chalcopyrite CdGeAs2: calculated and measured properties

Density. Calculations give 5.49 g/cm³ with hybrid DFT (HSE06), 5.5 g/cm³ with DFT (r2SCAN), 5.73 g/cm³ with HSE06+D3, 5.277 g/cm³ with DFT-PBE, 5.67 g/cm³ with HSEsol, 5.57 g/cm³ with r2SCAN+D4, 5.58 g/cm³ with r2SCAN+rVV10 and 5.564 g/cm³ with DFT-PBEsol. Experiment gives 5.6 g/cm³ (crystalline state), 5.612 g/cm³ (chalcopyrite, 298 K, X-ray) and 5.61 g/cm³ (298 K, pycnometry).

Electronic dielectric constant. Calculations give 13.2 with r2SCAN+rVV10 with independent particles and HSE06's gap, on the r2SCAN+rVV10 structure, 15.62 with DFT (r2SCAN), 13.2 with r2SCAN+rVV10 shifted to the HSE06 gap, 15.2 with r2SCAN+rVV10 with independent particles and r2SCAN+rVV10's gap, on the r2SCAN+rVV10 structure and 13.7 with r2SCAN+rVV10 with independent particles and G0W0's gap, on the r2SCAN+rVV10 structure. Experiment gives 12.984 (chalcopyrite, along c), 12.253 (chalcopyrite, in the basal plane) and 12.405 (chalcopyrite, in the basal plane).

Formation energy. Calculations give -0.139 eV/atom with r2SCAN+D3(BJ)-ATM, -0.176 eV/atom with LAK, -0.099 eV/atom with DFT-PBE, -0.049 eV/atom with SevenNet-0+D3(BJ) (machine-learned potential), -0.044 eV/atom with vdW-DF3-opt1, -0.145 eV/atom with hybrid DFT (HSE06), -0.044 eV/atom with PBE+D3(BJ), -0.153 eV/atom with DFT (r2SCAN), -0.053 eV/atom with DFT (LDA), -0.145 eV/atom with PBE0, -0.132 eV/atom with r2SCAN+rVV10, 0.005 eV/atom with revPBE+D3, -0.055 eV/atom with DFT-PBEsol and -0.086 eV/atom with BEEF-vdW. Experiment gives -64.8 kJ/mol, or -0.168 eV/atom (formation enthalpy).

Lattice constant a. Calculations give 5.943 Å with DFT-PBEsol, 5.947 Å with r2SCAN0, 6.055 Å with DFT-PBE, 5.976 Å with PBE+D3, 5.876 Å with DFT (LDA), 6.124 Å with RPBE, 5.914 Å with HSEsol, 5.959 Å with AM05, 6.249 Å with vdW-DF2, 5.966 Å with SCAN, 5.978 Å with PBE0, 5.984 Å with DFT (r2SCAN), 6 Å with optB86b-vdW and 5.985 Å with hybrid DFT (HSE06). Experiment gives 5.943 Å (tetragonal) and 5.945 Å (tetragonal chalcopyrite, high-resolution XRD).

Bulk modulus. Calculations give 60.82 GPa with DFT-PBEsol, 62.2 GPa with r2SCAN+rVV10, Reuss's bound at 300 K, 61.8 GPa with MS2, 66.5 GPa with RPA, on the r2SCAN+rVV10 structure, 63.4 GPa with OFR2, 47 GPa with RPBE, 55.9 GPa with vdW-DF3-opt2, 61.6 GPa with hybrid DFT (HSE06), 61.3 GPa with DFT (r2SCAN), 62.9 GPa with PBE0, 59.9 GPa with PET-MAD, Reuss's bound at 300 K, on a structure that the potential relaxed and DFT didn't, 64.88 GPa with DFT (LDA), 67.4 GPa with HSEsol and 52.5 GPa with DFT-PBE. Experiment gives 69.7 GPa and 69.9 GPa (from the measured elastic constants of Hailing et al. 1982).

Pressure slope of the gap. Calculations give 87.2 meV/GPa with r2SCAN+rVV10. In the lab it is 93 meV/GPa (chalcopyrite, 300 K, absorption).